Simulation summary

Q: What does DFT (r2SCAN) give for YBiO$_{4}$ (010) in C2/c (film thickness 16.6 Å)?
A: The surface energy is 1.4 J/m².

Task: estimate the DFT (r2SCAN) result for a (110) film of TaMn (about 13 Å thick, with Ru for the outermost Mn).
Answer: work function 4.9 eV

Q: What does DFT (r2SCAN) give for KAs$_{2}$ in C2/m?
A: The volume is 29 Å³ per atom.

Q: What does HISS+SOC give for ordered Ga$_{0.6}$Al$_{0.4}$As$_{0.6}$Sb$_{0.4}$ in Cm?
A: The calculated smallest direct gap is 1.651 eV.

Q: What does optB88-vdW give for the (110) surface of TaCu2Al in P4/mmm (4.0 Å film) (remark: doubtful)?
A: The density of states within about 0.2 eV of the Fermi level is 0.661 states/eV per atom.

Q: What does LAK give for a neutral W-on-Ir antisite (next to 12 Ir) in WIr7 in Fm-3m (32-atom cell, W-rich) (remark: doubtful: it includes the strain energy of another functional's geometry)?
A: The defect formation energy is -1.3 eV.

Task: estimate the hybrid DFT (HSE06) result for Ge substituting for Si (next to 6 Ti and 3 Zr) in ZrTiSi in P31m (1 in 9) (remark: doubtful: it includes the strain energy of another functional's geometry).
Answer: substitution energy 0.3 eV

Task: estimate the DFT (PBEsol) result for substitutional beryllium on the bismuth site (3-fold site) in pilsenite (Bi$_{4}$Te$_{3}$) in R-3m (1 out of 16).
Answer: calculated gap between filled and empty levels 0.000 eV

Q: What does DFT (PBEsol) give for LaGa2Si2 in P-3m1?
A: The density of states within about 0.4 eV of the Fermi level is 0.406 states/eV per atom.

Q: What does DFT (PBEsol) give for BaAu$_{8}$Zn$_{4}$ in C2/m?
A: The density of states within about 0.4 eV of the Fermi level is 0.304 states/eV per atom.

Task: estimate the HSE06+D3 result for an atomically thin sheet of ZrSSe in P2/m (3 monolayers).
Answer: electron affinity 5.2 eV

Task: estimate the MACE-MPA-0 (machine-learned potential) result for a neutral Ti-on-Sr antisite in Sr4TaTi3O12 in Im-3m (40-atom cell, from the pure elements).
Answer: defect formation energy 5.0 eV

Task: estimate the hybrid DFT (HSE06) result for substitutional lead on the indium site in Y$_{3}$Rh$_{2}$AgIn$_{3}$ in P-62m (with 16.7% lead).
Answer: density of states within about 0.4 eV of the Fermi level 0.443 states/eV per atom

Task: estimate the DFT (PBEsol) result for CoNi$_{3}$Cu$_{2}$ (0001) in P-3m1 (film thickness 18.2 Å).
Answer: density of states within about 0.2 eV of the Fermi level 1.215 states/eV per atom, spin polarisation near the Fermi level -71.43 % and largest spin moment on one atom 1.808 μB

Q: What does DFT (r2SCAN) give for Sc substituting for Pd in L12 Pd3Sn in Pm-3m (1 in 24)?
A: The substitution energy is -1.0 eV.

Task: estimate the r2SCAN+D3(BJ)-ATM result for neutral interstitial zinc in Sr$_{4}$Zn$_{3}$Ge in Pmm2 (32-atom host supercell).
Answer: density of states within about 0.4 eV of the Fermi level 0.650 states/eV per atom

Experiment gives TiNi3 (P63/mmc) a formation enthalpy of -169 kJ/mol (by direct synthesis calorimetry).
Q: What does SevenNet-l3i5 (machine-learned potential) give for eta-TiNi3 in P63/mmc?
A: The energy of formation is -0.5 eV per atom.

Q: What does hybrid DFT (HSE06) give for a neutral arsenic vacancy (site 6 of 6) in ordered Ga$_{0.5}$Al$_{0.5}$As in Pm (48-atom supercell, elemental reference states) (remark: doubtful: it includes the strain energy of another functional's geometry)?
A: The defect formation energy is 4.1 eV.

Task: estimate the hybrid DFT (HSE06) result for CaScSe$_{2}$ in P4/mmm.
Answer: calculated band gap 0.0 eV

Task: estimate the hybrid DFT (HSE06) result for a neutral antimony vacancy (site 4 of 4) in Ga$_{7}$PAs$_{2}$Sb$_{4}$ in Imm2 (28-atom supercell, elemental reference states) (remark: doubtful: it includes the strain energy of another functional's geometry).
Answer: defect formation energy 3.0 eV

Task: estimate the DFT (PBEsol) result for TiCo$_{5}$ (100) in Cmmm (film thickness 7.0 Å) (remark: doubtful).
Answer: surface energy 3.0 J/m²

Task: estimate the r2SCAN+D3(BJ) result for a sheet of Bi2O2ClBr in P4mm (2 layers).
Answer: mean distance to the nearest neighbour 2.585 Å, height between the outermost atoms 13.36 Å and mean spacing of the layers 7.872 Å

Q: What does hybrid DFT (HSE06) give for a neutral oxygen interstitial in ScRhNi$_{2}$B in P4/mmm (30-atom host supercell)?
A: The density of states within about 0.4 eV of the Fermi level is 0.374 states/eV per atom.

Q: What does DFT (PBEsol) give for a neutral Si-on-Ni antisite (site 1 of 3) in Ca2Ni4AlSi3 in P-4m2 (30-atom cell)?
A: The density of states within about 0.4 eV of the Fermi level is 0.542 states/eV per atom.